Simulation summary

[G0W0 from r2SCAN] BSb (boron antimonide) in F-43m, cubic, geometry optimized with r2SCAN: calculated least direct gap = 3.36 eV
[B3LYP] CsTa3O6(SeO3)2 in P-3m1, on the r2SCAN structure: calculated least direct gap = 4.51 eV
[G0W0 from r2SCAN] CsCl-type thallium chloride, using the r2SCAN-rVV10 relaxed structure: calculated least direct gap = 3.64 eV [experiment: smallest direct gap 3.42 eV]
[r2SCAN+D3] Ba2YInTe5 in Cmc21, orthorhombic: calculated least direct gap = 1.09 eV [experiment: band gap 1.36 eV (powder, diffuse reflectance)]
[B3LYP] goslarite (ZnSO4·7H2O): calculated least direct gap = 6.75 eV
[r2SCANh] cubic vacancy-ordered double perovskite rubidium hexaiodotellurate, using the r2SCAN-rVV10 relaxed structure: calculated least direct gap = 2.18 eV
[rev-vdW-DF2] La4Cu6MnS10 in P-1, triclinic: calculated least direct gap = 1.27 eV
[evGW0] 2H-molybdenum diselenide, using the r2SCAN-rVV10 relaxed structure: calculated least direct gap = 1.81 eV [experiment: smallest direct gap 1.47 eV (single crystal, optical absorption)]
[r2SCANh] Bi4GeTe7 in P-3m1, on the r2SCAN+rVV10 structure: calculated least direct gap = 1.12 eV [experiment: band gap 0.21 eV (powder, temperature dependence of resistivity in the intrinsic region)]
[r2SCANh] diopside (calcium magnesium metasilicate): calculated least direct gap = 6.91 eV
[PBE+D3] K3Cr2P3S12 in P21/c, monoclinic (remark: it relaxed far from the starting structure): calculated least direct gap = 1.66 eV
[r2SCAN0] Ga4SnS7 in Pc, monoclinic: calculated least direct gap = 4.44 eV [experiment: band gap 3.1 eV (monoclinic)]
[rev-vdW-DF2] huntite-type gadolinium iron borate: calculated least direct gap = 1.01 eV
[BEEF-vdW] KGaSnSe4 in I222, orthorhombic: calculated least direct gap = 1.67 eV [experiment: KGaSnSe4 (γ, cubic, Pa-3): band gap 2.1 eV]
[HSE06+D3] ScSI in Pmmn (remark: it relaxed far from the starting structure): calculated least direct gap = 2.58 eV
[HSE06+D3] monoclinic cadmium metasilicate: calculated least direct gap = 4.58 eV [experiment: band gap 5.1 eV (powder, 10 K, synchrotron UV-VUV luminescence excitation edge)]
[r2SCAN+D3] Ba5(BO3)3F in Pnma, orthorhombic: calculated least direct gap = 4.71 eV [experiment: optical gap 5.3 eV (orthorhombic, Sr5(BO3)3F type, single crystal, 300 K, optical absorption)]
[an optimally tuned hybrid with spin-orbit coupling] Rb(H2SeO3)(HSeO3) in P212121, orthorhombic, geometry optimized with r2SCAN: calculated least direct gap = 7.24 eV [experiment: optical gap 4.84 eV (single crystal, 293 K, optical absorption edge)]
[CAM-B3LYP] Ba2B10O17 in P-1, triclinic, geometry optimized with r2SCAN: calculated least direct gap = 10.89 eV
[QSGW] 1:2 ordered perovskite barium magnesium tantalate, geometry optimized with r2SCAN: calculated least direct gap = 6.83 eV
[PBE0] MgAgAs-type ErPdSb (remark: 4f levels left out): calculated least direct gap = 1.82 eV
[DD-r2SCANH] TlBiTe2 in R-3m, on the r2SCAN+rVV10 structure: calculated least direct gap = 0.70 eV
[HSE] GdScO3 (gadolinium scandate) in Pnma, orthorhombic, geometry optimized with r2SCAN: calculated least direct gap = 6.18 eV
[PBE0] FeOCl (iron oxychloride) in Pmmn, orthorhombic, at the r2SCAN+U+rVV10 geometry: calculated least direct gap = 3.70 eV
[r2SCANh] PdSe (palladium(II) selenide) in P42/mbc, tetragonal: calculated least direct gap = 0.96 eV
[r2SCANh] orthorhombic barium bromide, using the r2SCAN-rVV10 relaxed structure: calculated least direct gap = 5.37 eV
[DD-r2SCANH with spin-orbit coupling] PbCu2O2 in C2/c, on the r2SCAN structure: calculated least direct gap = 1.65 eV [experiment: band gap 1.7 eV (powder, optical measurement)]
[DD-r2SCANH with spin-orbit coupling] Na2Ta4O11 in R-3c, on the r2SCAN structure: calculated least direct gap = 5.85 eV [experiment: smallest direct gap 4.5 eV (powder, UV-vis diffuse reflectance)]
[vdW-DF-cx] BaCuSF (barium copper sulfur fluoride) in P4/nmm, tetragonal: calculated least direct gap = 1.60 eV [experiment: band gap 3.2 eV (298 K, bulk sample, undoped)]
[vdW-DF-cx] chalcopyrite silver gallium sulfide in I-42d, tetragonal: calculated least direct gap = 0.96 eV [experiment: band gap 2.75 eV (chalcopyrite)]
[PBEsol-1/2] marcasite FeTe2 in Pnnm, on the r2SCAN structure: calculated least direct gap = 0.71 eV
[r2SCAN0] CuFeSe2 (copper iron selenide) in P-42m, tetragonal, geometry optimized with r2SCAN: calculated least direct gap = 2.50 eV